Simulation summary

r2SCAN run on scheelite-type lead molybdate, 9 GPa finished: unit-cell edge length a = 5.321 Å, lattice parameter c = 11.50 Å, density ρ = 7.488 g/cc, mean nearest-neighbour (NN) spacing = 1.893 Å, minimum first-shell coordination distance d_min of Pb = 2.510 Å, largest Pb–ligand distance in the first coordination shell = 2.535 Å [experiment: PbMoO4 (tetragonal, I41/a) at ambient pressure: density = 6.9 g/cm³ (single crystal, 293 K); PbMoO4 (wulfenite, I41/a) at ambient pressure: a = 5.435, c = 12.11 Å]
HSE06 run on monoclinic Ga5P3As2 (Cm), 1 GPa finished: theoretical minimum direct band gap = 2.335 eV [experiment: GaP0.6As0.4 (alloy, F-43m): smallest direct gap = 2.16 eV (polycrystal, 1e+17 carriers per cm³, 300 K, electroreflectance)]
HSEsol run on trigonal barium manganese tungsten oxide (BaMnWO6) (P312), uniaxial [11-20] strain of +2% finished: largest single-site spin moment (m_max) = 2.954 μB
PBEsol run on tetragonal YIr2GeP (I4mm) finished: elastic stiffness constant C33 = 297.7 GPa, elastic stiffness constant C44 = 72.13 GPa, directionally averaged bare plasma frequency = 4.332 eV, basal-plane Drude plasma energy ħω_p = 3.670 eV, Drude ħω_p (c-axis component) = 5.419 eV, orientationally averaged ρλ figure of merit = 16.20 10⁻¹⁶ Ω m²
PBEsol run on BC8 silicon, 2 GPa finished: v_L (polycrystal) = 8.303 km/s, shear sound speed (polycrystalline) = 4.850 km/s, Θ_D (elastic) = 616.3 K [experiment: Si (Fd-3m) at ambient pressure: longitudinal speed of sound = 8.43 km/s (approximate, anisotropic), transverse speed of sound = 5.4 km/s; Si (Ia-3) at ambient pressure: Debye temperature = 517 K (polycrystal, calorimetric, low-temperature heat capacity)]
HSE06 run on Sc3In3Al2N8 (P2/m), -3% uniaxial strain along [010] finished: theoretical minimum direct band gap = 3.398 eV
N12 run on orthorhombic SrAgAsO4 (Cmcm) finished: average electron effective mass = 0.38 m0
HSE06 run on monoclinic dicalcium silicate (C2/c) finished: theoretical E_gap = 6.4 eV
HSE06 run on AlB2-type MgB2 (P6/mmm), -3% uniaxial strain along [11-20] finished: atomic volume = 9 Å^3/atom [experiment: unstrained MgB2 (P6/mmm): volume = 9.68 Å³/atom (diffraction)]
HISS+SOC run on cubic Ti-Ni compound TiNi2 (Fd-3m) finished: K_0 = 214 GPa
PBEsol run on orthorhombic In2TeMoO8 (Cmmm) finished: E_f = -1.6 eV/atom
mBEEF run on hexagonal Ta4AuSiC2 (P-6m2) finished: density of states within about 0.2 eV of the Fermi energy = 0.417 states/eV per atom
r2SCAN+D3(BJ) run on tetragonal Bi2OS2 (P4/nmm), +1.5% equibiaxial strain in (110) finished: atomic volume = 22 Å^3/atom
BLYP run on rhombohedral cadmium cyanamide (R-3m), uniaxial [11-20] strain of +1.5% finished: theoretical E_gap = 2.1 eV
mBEEF run on CoPt2Fe2 (I4mm) finished: density of states within about 0.2 eV of the Fermi energy = 0.532 states/eV per atom, spin polarization P close to the Fermi level = -48.36 %, largest single-site spin moment (m_max) = 3.229 μB
HSE06 run on rhombohedral cesium hexafluorobromate (R-3m) finished: E_f = -1.4 eV/atom
BLYP run on orthorhombic calcium orthostannate (Pbam), 12 GPa finished: atomic volume = 13 Å^3/atom [experiment: Ca2SnO4 (Pbam) at ambient pressure: volume = 13.02 Å³/atom (diffraction)]
PET-MAD-S 1.6 (machine-learned potential) run on trigonal lithium calcium scandium fluoride (LiCaScF6) (P3) finished: K_0 = 95 GPa
r2SCAN run on monoclinic yttrium gallium indium nitride (Y3Ga2InN6) (C2/m) finished: ⟨d_NN⟩ (Ga site, 6-fold coordination) = 2.309 Å
r2SCAN run on Ti2Nb2N3 (I4/mmm) finished: atomic volume = 11 Å^3/atom
AM05 run on orthorhombic strontium cobalt germanide (SrCo2Ge2) (Fmmm) finished: density of states within about 0.4 eV of the Fermi energy = 0.627 states/eV per atom
HSE06 run on orthorhombic Zr4SiGe (Imma) finished: atomic volume = 20 Å^3/atom
PBEsol run on BeZn4SeTe4 (Imm2), -1.5% biaxial strain in the (001) plane finished: lowest zone-centre optic mode frequency (negative when imaginary) = 43.35 cm^-1, average high-frequency dielectric constant = 8.512, long-wavelength refractive index n_∞ averaged over polarisation directions = 2.917
LDA run on VPd2Au (P4/mmm) (remark: without LO-TO splitting) finished: highest-frequency Γ mode without LO–TO splitting = 285 cm^-1
HSE06 run on trigonal barium strontium niobium oxide (Ba3SrNb2O9) (P-3m1), -1.2% equibiaxial strain in (0001) finished: theoretical minimum direct band gap = 4.576 eV
PBEsol run on orthorhombic Sr-Zn-Ga compound Sr2ZnGa3 (Pmm2) (remark: doubtful: it relaxed to a cell whose proportions differ from the given one's by over 8%) finished: atomic volume = 25 Å^3/atom
PBEsol run on Na2PdO2 (R-3m) (remark: doubtful: the cell is unstable against strain in DFT) finished: elastic stiffness constant C11 = 29.30 GPa, elastic stiffness constant C12 = 81.19 GPa, elastic stiffness constant C13 = 9.80 GPa, elastic stiffness constant C33 = 31.73 GPa, elastic stiffness constant C44 = 1.45 GPa
HSE06+D3(BJ) run on 2H-tin disulfide, uniaxial [11-20] strain of +2.4% finished: atomic volume = 22 Å^3/atom
SevenNet-l3i5 (machine-learned potential) run on BaO4Br2 (Ccce) finished: E_f = -0.8 eV/atom
r2SCAN run on monoclinic Lu2BiPO8 (C2) finished: ⟨d_NN⟩ (P site, 6-fold coordination) = 2.002 Å
MS-B86bl run on cubic zirconium monogermanide (Fm-3m) finished: density of states within about 0.2 eV of the Fermi energy = 0.242 states/eV per atom, average Fermi velocity = 4.721 10⁵ m/s
PET-OMAD-S (machine-learned potential) run on cubic Sc4Se3S (Pm-3m) finished: E_f = -1.8 eV/atom